We ran HSE06 hybrid DFT on Al<sub>3</sub>O<sub>3</sub>(PO<sub>4</sub>) (R3m, rhombohedral) and found that its computed smallest direct gap is 7.49 eV. We ran HSE06 hybrid DFT on Ba<sub>2</sub>CuBi (Fm-3m, cubic) and found that its computed smallest direct gap is 0.91 eV. We ran HSE06 hybrid DFT on CdIn<sub>2</sub>GeP<sub>4</sub> (I-42m, tetragonal) and found that its computed smallest direct gap is 1.52 eV and its density ρ is 4.64 g/cm³. When cinnabar-type mercuric selenide (P3<sub>1</sub>21, trigonal) is calculated with HSE06 hybrid DFT, the computed smallest direct gap is 1.49 eV. When HgSe (F-43m) is measured, the band gap is 0.0 eV (zero-gap material). When Sr<sub>2</sub>CdSb<sub>2</sub> (Cmc2<sub>1</sub>, orthorhombic) is calculated with HSE06 hybrid DFT, the computed smallest direct gap is 1.27 eV. We ran r²SCAN+U on neodymium copper oxide (Cmce, orthorhombic) (remark: 4f levels left out) and found that its computed smallest direct gap is 1.87 eV. We ran HSE06 hybrid DFT on trifluorosulfonium tetrafluoroborate (P23, cubic) and found that its computed smallest direct gap is 7.72 eV. We ran r2SCAN meta-GGA on thallium(I) orthophosphate (P6<sub>3</sub>, hexagonal) and found that its computed smallest direct gap is 3.17 eV. We ran HSE06 hybrid DFT on LuSi<sub>3</sub>O (P-3m1, trigonal) and found that its computed smallest direct gap is 1.63 eV. We ran HSE06 hybrid DFT on CdZnTeS (Pmm2, orthorhombic) and found that its computed smallest direct gap is 1.39 eV, its density ρ is 5.18 g/cm³ and its decomposition energy (negative if stable) is 108 meV atom⁻¹. When tin(II) sulfide (P4<sub>1</sub>2<sub>1</sub>2, tetragonal) is calculated with HSE06 hybrid DFT, the computed smallest direct gap is 1.39 eV. Experiment gives SnS (orthorhombic puckered-layer (Pmcn), Pnma) a smallest direct gap of 1.28 eV (300 K, polarized reflection/transmission). When CdZnSi2P4 (I-4) is calculated with r²SCAN+rVV10, the computed smallest direct gap is 1.66 eV. When Zn<sub>2</sub>TeSe (I-42d, tetragonal) is calculated with HSE06+D3, the computed smallest direct gap is 2.37 eV, the computed E<sub>g</sub> (with SOC) is 2.16 eV, the density ρ is 5.66 g/cm³ and the decomposition energy (negative if stable) is 13 meV atom⁻¹. Measurements on ZnSe0.5Te0.5 (alloy, F-43m) find a band gap of 2.3 eV and a band gap of 2.12 eV. We ran r²SCANh on BaPbTi2O6 (P4mm) and found that its computed smallest direct gap is 3.47 eV and its density ρ is 7.04 g/cm³. We ran HSE06 hybrid DFT on Cs<sub>2</sub>SnSb<sub>2</sub> (Ibam, orthorhombic) and found that its computed smallest direct gap is 1.42 eV. When Pb3In2S6 (C2/m) is calculated with HSE06 hybrid DFT, the computed smallest direct gap is 1.44 eV. When LuSc3O6 (Ia-3) is calculated with PBE0, the computed smallest direct gap is 6.27 eV, the computed E<sub>g</sub> (with SOC) is 6.25 eV, the density ρ is 5.44 g/cm³ and the decomposition energy (negative if stable) is 20 meV atom⁻¹. We ran HSE06 hybrid DFT on AgMg<sub>2</sub>ScSe<sub>4</sub> (Cmmm, orthorhombic) and found that its computed smallest direct gap is 2.43 eV. We ran HSE06+D3 on LiBeN (P6<sub>3</sub>/mmc, hexagonal) and found that its computed smallest direct gap is 5.45 eV, its density ρ is 2.33 g/cm³ and its decomposition energy (negative if stable) is 71 meV atom⁻¹. We ran HSE06 hybrid DFT on BaSnIr<sub>2</sub>O<sub>6</sub> (C2/m, monoclinic) and found that its computed smallest direct gap is 3.13 eV, its density ρ is 7.83 g/cm³ and its decomposition energy (negative if stable) is 32 meV atom⁻¹. When CrMoO6 (P21/c) is calculated with HSE06 hybrid DFT, the computed smallest direct gap is 3.30 eV and the computed E<sub>g</sub> (with SOC) is 3.30 eV. When Tl4Ge8S3 (P-3m1) is calculated with r²SCAN+rVV10, the computed smallest direct gap is 0.39 eV. We ran HSE06 hybrid DFT on Si<sub>2</sub>(CN<sub>2</sub>)N<sub>2</sub> (Cc, monoclinic) and found that its computed smallest direct gap is 6.03 eV. We ran HSE06+D3 on MgGe4Se2 (R-3m) and found that its computed smallest direct gap is 0.87 eV, its density ρ is 4.98 g/cm³ and its decomposition energy (negative if stable) is 17 meV atom⁻¹.